Computed values

CHGNet 0.3.0 (machine-learned potential) gives Zn3MgO4 (No. 38) (ε_[010] = -2%, uniaxial) a mean atomic volume of 13 Å³ per atom.
DFT (PBE) gives VNbTaN3 (No. 6) (-2.4% (100) biaxial strain) a mean atomic volume of 10 Å³ per atom.
DFT (PBEsol) gives BaCsI3 (No. 62) (ε_[001] = -1.5%, uniaxial) a mean atomic volume of 48 Å³ per atom.
DFT (PBEsol) gives Y2Sc4GaN7 (I4mm) a mean atomic volume of 12 Å³ per atom.
DFT-LDA gives Mg2Zn3O5 (Imm2) (-2.25% biaxial strain in the (001) plane) a mean atomic volume of 11 Å³ per atom.
PET-MAD-S 1.6 (machine-learned potential) predicts that Pd2NCl (No. 77) has a mean atomic volume of 19 Å³ per atom.
DFT (PBE) predicts that CSi7 (No. 6) has a mean atomic volume of 18 Å³ per atom.
PBE+D3 predicts that CdZn3S2Te2 (Cmm2) has a mean atomic volume of 26 Å³ per atom.
DFT-LDA predicts that PtRu3 (No. 187) has a mean atomic volume of 14 Å³ per atom.
bond-order (force field) gives Cd2SeTe (No. 156) a mean atomic volume of 31 Å³ per atom.
DFT (PBEsol) gives NiCo5 (No. 10) (+1.5% (001) biaxial strain) a mean atomic volume of 11 Å³ per atom.
DFT (PBEsol) gives α-W2C (P-3m1) (+1.6% biaxial strain in the (0001) plane) a mean atomic volume of 13 Å³ per atom.
MACE-MPA-0 (machine-learned potential) gives wurtzite SnC (P63mc) (started as wurtzite) a mean atomic volume of 16 Å³ per atom.
DFT (PBEsol) gives GaAlS3 (Cm) a mean atomic volume of 19 Å³ per atom.
DFT (PBE) gives Fe3Sb (No. 221) a mean atomic volume of 14 Å³ per atom.
PET-OMat-S (machine-learned potential) gives GaIn6SbAs6 (No. 160) a mean atomic volume of 30 Å³ per atom.
vdW-DF2 gives C (No. 166) (ε_[1-100] = +0.5%, uniaxial) a mean atomic volume of 9 Å³ per atom. In the lab, unstrained C (Fd-3m) shows a volume of 5.67 Å³/atom (293 K, diffraction).
AM05 gives Au2I3 (No. 167) (at p = 8 GPa) a mean atomic volume of 26 Å³ per atom.
DFT (PBEsol) predicts that PdFe (No. 166) has a mean atomic volume of 13 Å³ per atom.
rigid-ion Morse (force field) predicts that Sn3GeO8 (No. 121) (at p = 10 GPa) has a mean atomic volume of 11 Å³ per atom.
MACE-MPA-0 (machine-learned potential) predicts that Al3YLa2O9 (No. 65) (at p = 3 GPa) has a mean atomic volume of 11 Å³ per atom.
EAM (force field) predicts that Fe3PtNi8 (Pmmm) (-1.5% biaxial strain in the (100) plane) has a mean atomic volume of 11 Å³ per atom.
r2SCAN meta-GGA predicts that stannite CdCu2GeSe4 (No. 121) has a mean atomic volume of 23 Å³ per atom.
DFT (PBEsol) gives SnBaS3 (No. 156) a mean atomic volume of 27 Å³ per atom.
DFT (PBE) gives rutile NbO2 (P42/mnm) a mean atomic volume of 12 Å³ per atom. Experiment gives NbO2 (I41/a) a volume of 11.68 Å³/atom (diffraction).
DFT (PBEsol) predicts that Sn2GeSi7 (No. 160) (+1.5% (0001) biaxial strain) has a mean atomic volume of 23 Å³ per atom.
r2SCAN meta-GGA predicts that NaK4Cl5 (No. 87) has a mean atomic volume of 29 Å³ per atom.
MEAM (force field) gives Y3Pd4 (R-3) (+4.5% uniaxial strain along [0001]) a mean atomic volume of 21 Å³ per atom.
optB88-vdW predicts that ReWS2Te2 (No. 156) has a mean atomic volume of 22 Å³ per atom.
PET-OMat-S (machine-learned potential) predicts that GeSi5N8 (No. 166) (-1% (0001) biaxial strain) has a mean atomic volume of 9 Å³ per atom.
PET-OMAD-S (machine-learned potential) predicts that Ga2In4N3As3 (No. 8) has a mean atomic volume of 20 Å³ per atom.
CHGNet 0.3.0 (machine-learned potential) predicts that beta′-AgZn (Pm-3m) has a mean atomic volume of 16 Å³ per atom. As measured, it has a volume of 15.72 Å³/atom (diffraction).